Formula  Space group  Method  Result  experimental value
Bi4P6S18  P21/c  HSE06  calculated electronic band gap 2.46 eV  -
HoNiSn  Pnma  r2SCAN  CIE L* 72; a* 4; colour coordinate b* 1; C*_ab 4  -
BiCa5Ir2  I4/mcm  r2SCAN  average Bader charge of Ca 1.29 e; average Bader charge of Ir -2.16 e; average Bader charge of Bi -2.15 e  -
Bi4(Te2O10)(IO3)2Cl2  Cc  r2SCAN  number of electrons in occupied 2p states per O atom 5.0; VBM-referenced center of mass of the occupied O 2p partial DOS -2.49 eV  -
AgGeS7Y3  P63  HSE06  calculated electronic band gap 2.94 eV  -
Al3Au2Ti3  Pmmm  r2SCAN  maximum sphere-projected spin moment 0.95 μ_B  -
Na2ErYSe4  P2/m  r²SCAN+rVV10  electron effective mass m* 0.53 mₑ  -
GeMnRh  Pnma  r2SCAN  average volume per atom 14.9 A^3/atom  GeMnRh (Ima2): volume 14.71 Å³/atom (diffraction)
Mo5V6W  Immm  r2SCAN  plasma frequency ω_p 7.29 eV; root mean square (RMS) electron velocity on the Fermi surface 6.89 ×10⁵ m/s; ρ_0 × λ 6.75 ×10⁻¹⁶ Ω m²; ω_p,min 6.82 eV; ω_p,max 7.71 eV; figure of merit ρλ along the optimal transport axis 6.07 ×10⁻¹⁶ Ω m²  -
Cr2Te4V  C2/m  r2SCAN  d ln μ/d ln V of the magnetic moment μ 0.30; bulk modulus 51.0 GPa  -
Au6CaMg5  P2/m  r2SCAN  formation energy -0.62 eV per atom  -
Bi2FeO9Ra3  P-3m1  r²SCAN+U  total DOS at the Fermi energy calculated with SOC 0.08 per eV per atom  -
Zr3TaMn8  Cm  r2SCAN  Ta magnetic moment -0.54 μ_B  -
Ni4S  P-421c  r2SCAN  average volume per atom 10.9 A^3/atom  -
Co2CuSc4Zn  R-3m  r2SCAN  number of electrons in occupied 3d states per Sc atom 2.0; normalized first moment of the occupied Sc 3d projected density of states about E_F -1.68 eV; number of electrons in occupied 3d states per Co atom 7.9; normalized first moment of the occupied Co 3d projected density of states about E_F -1.89 eV; number of electrons in occupied 3d states per Cu atom 9.7; normalized first moment of the occupied Cu 3d projected density of states about E_F -3.37 eV  -
Fe4RuTa5  P4/mmm  r2SCAN  net magnetic moment μ 0.46 Bohr magnetons per atom  -
CsPdH2  Cmcm  r2SCAN  imaginary dielectric function ε_2 (interband only) at 0.5 eV 0.01; imaginary dielectric function ε_2 (interband only) at 0.75 eV 0.01; imaginary dielectric function ε_2 (interband only) at 1 eV 0.01; imaginary dielectric function ε_2 (interband only) at 1.25 eV 0.07; imaginary dielectric function ε_2 (interband only) at 1.5 eV 0.03; imaginary dielectric function ε_2 (interband only) at 2 eV 0.98  -
Ga3PtSc3  C2/m  r2SCAN  spectral width of the hyperbolic regime 0.00 eV; average interband ε₂ between 800 and 2500 nm 37  -
BaSn2SrZn2  P-3m1  r2SCAN  average volume per atom 29.9 A^3/atom  -
CeNa3Se6Y2  C2/m  r²SCAN+rVV10  electron effective mass m* 0.80 mₑ  -
C12H14N2S6  P-1  r²SCAN+rVV10 shifted to the HSE06 gap  589 nm refractive index along an indicatrix axis inclined at 32° to a 2.57; index of refraction at 589 nm along a principal axis tilted 35° from b 1.75; n(589 nm) at 25° from c 3.61  -
BrCl5TiTl2  I4mm  r²SCAN+rVV10 shifted to the HSE06 gap  long-wavelength index of refraction 2.17; optical permittivity ε_opt 4.69; real refractive index (589 nm) 2.30; long-wavelength Δn 0.009; Δn at 589 nm 0.000; Abbe number (ν_d) 10  -
AgBr6Li2Y  C2  r²SCAN+rVV10 shifted to the HSE06 gap  index of refraction along c at a wavelength of 589 nm 1.93; n(589 nm) for E ⊥ bc 1.94; real part of the refractive index for E ∥ b at 589 nm 1.94  -
Ni2GaAl3  P-4m2  r2SCAN  imaginary dielectric function ε_2 (interband only) at 3 eV 16; imaginary dielectric function ε_2 (interband only) at 5 eV 5.9  -